Calculated properties

Ga$_{2}$Li$_{2}$SeTe$_{3}$ (C2)
functional: HSE
calculated band gap: 2.63 eV

AlGa$_{4}$InP$_{6}$ (P3m1)
functional: HSE
calculated band gap: 2.04 eV

PbLaKF$_{6}$ (P3)
functional: GGA-PBEsol
calculated band gap: 5.07 eV

Pd2PtCu (P4/mmm)
functional: r²SCAN
calculated band gap: 0.00 eV

MgP$_{4}$ (magnesium tetraphosphide) (P2$_{1}$/c), at 2.5 gigapascals
functional: M06-HF
calculated band gap: 5.05 eV

M-type lutetium tantalate
functional: DD-RSH-CAM
calculated band gap: 7.08 eV

SnHgCu$_{2}$Se$_{3}$Te (Cm), (010) biaxial strain, ε = -1%
functional: r²SCAN
calculated band gap: 0.00 eV

LuO2 (P-1), on the lattice of LaO2
functional: HSE
calculated band gap: 0.00 eV

Sb$_{4}$GaPAs$_{4}$ (R3m), using the In$_{4}$GaPAs$_{4}$ cell parameters
functional: HSE12
calculated band gap: 0.00 eV

AlCsS$_{2}$ (C2/c), +2.4% axial strain along [010] at fixed cross-section
functional: HSE
calculated band gap: 4.34 eV

Au$_{2}$Ba (P6/mmm)
functional: HSEsol
calculated band gap: 0.00 eV

RuRh$_{2}$ (Immm), using the Rh$_{2}$Ni cell parameters
functional: GGA-PBEsol
calculated band gap: 0.00 eV

TeO$_{2}$ (tellurium dioxide) (C2), (100) biaxial strain, ε = -3%
functional: HISS
calculated band gap: 5.02 eV
measured: unstrained TeO2 (α, P41212): optical gap 3.75 eV

Mo$_{3}$Ta$_{5}$ (Cmmm)
functional: MS0
calculated band gap: 0.00 eV

ordered Zr$_{0.5}$Ti$_{1.5}$C (Pm)
functional: HSEsol
calculated band gap: 0.00 eV

Sc$_{2}$Se$_{3}$ (scandium(III) selenide) (Immm), ε_[010] = +1%, uniaxial
functional: revM06
calculated band gap: 3.04 eV
measured: unstrained Sc2Se3 (Fddd): band gap 2.13 eV

SrMoO$_{4}$ (strontium molybdate) (I4$_{1}$/amd)
functional: HSE
calculated band gap: 5.43 eV

MoTi$_{5}$Sb$_{2}$ (P$\bar{4}$m2)
functional: HSE
calculated band gap: 0.00 eV

TaPt2SSe5 (P3m1), at 3 GPa
functional: r2SCAN+D3(BJ)
calculated band gap: 0.00 eV

Al$_{2}$NiPtCo$_{2}$ (P$\bar{4}$m2)
functional: HISS
calculated band gap: 0.00 eV

tetragonal lanthanum vanadate (I4$_{1}$/amd), ε_[001] = +2%, uniaxial
functional: HSE
calculated band gap: 4.46 eV
measured: unstrained LaVO4 (monoclinic monazite, P21/c): band gap 3.5 eV (powder)

Zn$_{2}$Hg$_{3}$CdSe$_{6}$ (P3m1)
functional: TASK
calculated band gap: 0.77 eV

FeTa$_{5}$ (P4/mmm), +2.4% (100) biaxial strain, out-of-plane dimension fixed
functional: HSE
calculated band gap: 0.00 eV

MgTe (magnesium telluride) (P4$_{2}$/mnm)
functional: GW (G0W0@r2SCAN)
calculated band gap: 4.04 eV
measured: MgTe (phase not stated): band gap 3.49 eV

AuRb$_{5}$O$_{2}$Te (P4/mmm)
functional: HSE
calculated band gap: 2.32 eV

Mg$_{2}$BaO$_{3}$ (Immm)
functional: DFT-LDA
calculated band gap: 3.10 eV

AuNb$_{3}$ (Pm$\bar{3}$n), (111) biaxial strain, ε = +3%
functional: HSE
calculated band gap: 0.00 eV
measured: unstrained AuNb3 (Pm-3n): band gap 0 eV (a metal, no gap)

AlCu$_{2}$Ni$_{2}$ (I4/mmm), (001) biaxial strain, ε = +1%
functional: OFR2
calculated band gap: 0.00 eV

CSi$_{9}$ (Imm2)
functional: DFT-LDA
calculated band gap: 0.00 eV

InAlO$_{2}$Cl$_{2}$ (Pmm2)
functional: LDA (VWN)
calculated band gap: 3.20 eV

AlNi$_{6}$Zr (P4/mmm), (110) biaxial strain, ε = +1.5%
functional: vdW-DF-cx
calculated band gap: 0.00 eV

V$_{3}$CN$_{2}$ (Amm2)
functional: TM
calculated band gap: 0.00 eV